* ZrSeS [P3m1]: r2SCAN lattice constant c 6.263 Å
* ferroelectric Sn₂P₂S₆: r2SCAN lattice constant c 11.845 Å, cell angle β 123.87 degrees; vs expt.: a = 9.378, b = 7.488, c = 6.513 Å (ferroelectric monoclinic Pn, Pn setting, x-ray diffraction, on the paper's own axes)
* Ruddlesden–Popper Sr3Ti2O7 [I4/mmm]: PBEsol lattice constant c 20.222 Å; vs expt.: a = 3.9, c = 20.4 Å (Ruddlesden-Popper)
* calcite-type VBO₃: PBE lattice constant c 14.663 Å; vs expt.: a = 4.573, c = 14.32 Å (diffraction)
* magnesite (MgCO3) [R-3c]: PBE lattice constant c 15.226 Å; vs expt.: a = 4.633, c = 15.016 Å (magnesite, synthetic)
* K2ReH9 [P-62m]: r2SCAN lattice constant c 5.504 Å; vs expt.: a = 9.607, c = 5.508 Å (hexagonal)
* Cs3As [P63cm]: r2SCAN lattice constant c 11.252 Å; vs expt.: a = 10.783, c = 11.147 Å (single crystal, 293 K, single-crystal X-ray diffraction)
* rhombohedral NaInO₂ (sodium indium oxide) [R3̄m, no. 166]: PBEsol lattice constant c 16.394 Å; vs expt.: a = 3.235, c = 16.35 Å (CsCl2I type)